PBEsol+DMFT gives ZnTi2O4 (space group Fd-3m) a computed electronic band gap of 0.00 eV.
HSE06 hybrid DFT predicts that Sn2Ge2SeTe3 (space group Pm, monoclinic) (+0.8% uniaxial strain along [010]) has a computed electronic band gap of 0.70 eV.
r2SCAN meta-GGA predicts that MnUBa2S6 (space group Fm-3m, cubic) has a computed electronic band gap of 0.47 eV.
DD-r2SCANH gives C4H21NO6 (space group P21/m) (at 0.5 GPa) a computed electronic band gap of 8.74 eV.
HSE06 hybrid DFT predicts that Sr2UCu2S5 (space group C2/m) (+4.5% shear strain between [001] and [010]) has a computed electronic band gap of 1.50 eV.
B3LYP gives Zn6S5Te (space group R3) a computed electronic band gap of 3.13 eV.
M06-SX gives MgIn2SiN4 (space group I-42m) a computed electronic band gap of 2.83 eV.
r2SCAN50 predicts that SnNa2SeTe (space group P21/m, monoclinic) has a computed electronic band gap of 3.12 eV.
AM05 gives InSc2Y2N5 (space group Imm2, orthorhombic) a computed electronic band gap of 0.54 eV.
mBEEF gives CoAg2SiTe4 (space group I-42m, tetragonal) a computed electronic band gap of 0.00 eV.
vdW-DF-cx gives HfNb3O8 (space group Pmmm, orthorhombic) a computed electronic band gap of 0.00 eV.
QSGW predicts that SnHgF6 (space group R-3, rhombohedral) has a computed electronic band gap of 7.57 eV.
GFN1-xTB (tight binding) predicts that PtMoS4 (space group C2/m) (remark: doubtful: it relaxed to a cell whose proportions differ from the given one's by over 8%) has a computed electronic band gap of 0.00 eV.
When Cs2O (R-3m) is measured, the band gap is 2.0 eV (approximate). HSE06@PBE gives Cs2O (space group Pnnm) a computed electronic band gap of 2.36 eV.
TASK predicts that CuCo3LuC (space group P6/mmm, hexagonal) (+1.6% uniaxial strain along [0001]) has a computed electronic band gap of 0.00 eV.
MGGAC predicts that CuRbF6 (space group R-3m, rhombohedral) (on the lattice of RbAgF6) has a computed electronic band gap of 1.11 eV.
HSEsol gives VMnCoS4 (space group Cm, monoclinic) (spins up-up-down) a computed electronic band gap of 0.00 eV.
SCAN gives Hf2ZrTiN4 (space group C2/m) (+3% biaxial strain in the (100) plane, other dimensions held) a computed electronic band gap of 0.00 eV.
EV93 predicts that B4PAsBiSb (space group Pm, monoclinic) has a computed electronic band gap of 0.50 eV.
HSE06 hybrid DFT gives AgRaSF (space group P4/nmm, tetragonal) (+1.5% uniaxial strain along [001]) a computed electronic band gap of 2.26 eV.
When SnO2 (Pbcn) is measured, the band gap is 3.74 eV (film, optical transmission). HSEsol predicts that α-PbO2-type SnO2 (space group Pbcn) (+2.4% uniaxial strain along [001], other dimensions held) has a computed electronic band gap of 2.72 eV.
GGA-PBEsol gives Ti2PtSiGe (space group Pmc21) a computed electronic band gap of 0.00 eV.
HSE06 hybrid DFT predicts that Lu2Pt2O7 (space group Fd-3m) (-2.4% biaxial strain in the (111) plane) has a computed electronic band gap of 3.26 eV.
HSE06 hybrid DFT predicts that InCuAu2 (space group Fm-3m, cubic) has a computed electronic band gap of 0.00 eV.
SCAN+rVV10 gives Cr4ScC4 (space group I4/m, tetragonal) (+1% uniaxial strain along [110]) a computed electronic band gap of 0.00 eV.
evGW0@r2SCAN gives W2PbSrS8 (space group I-4, tetragonal) a computed electronic band gap of 2.24 eV.
PBEsol+DMFT gives Mn2VGe (space group P4/mmm, tetragonal) (-1.2% biaxial strain in the (100) plane) a computed electronic band gap of 0.00 eV.
HSE06+D3(BJ) predicts that C28H18N6 (space group P-1, triclinic) (at 1.5 GPa) has a computed electronic band gap of 0.46 eV.
Experiment gives SnNb2O6 (C2/c) a band gap of 2.4 eV. HSE06 hybrid DFT gives SnNb2O6 (space group C2/c) a computed electronic band gap of 2.51 eV.
DD-PBE0 predicts that Be2C3 (space group Pnnm) has a computed electronic band gap of 1.87 eV.
DD-RSH-CAM gives CdNa4As2 (space group R-3m, rhombohedral) (-1.2% biaxial strain in the (0001) plane) a computed electronic band gap of 1.38 eV.
HSE06 hybrid DFT gives LiRbH2Br2Cl2 (space group C2, monoclinic) (-2.4% uniaxial strain along [010]) a computed electronic band gap of 5.63 eV.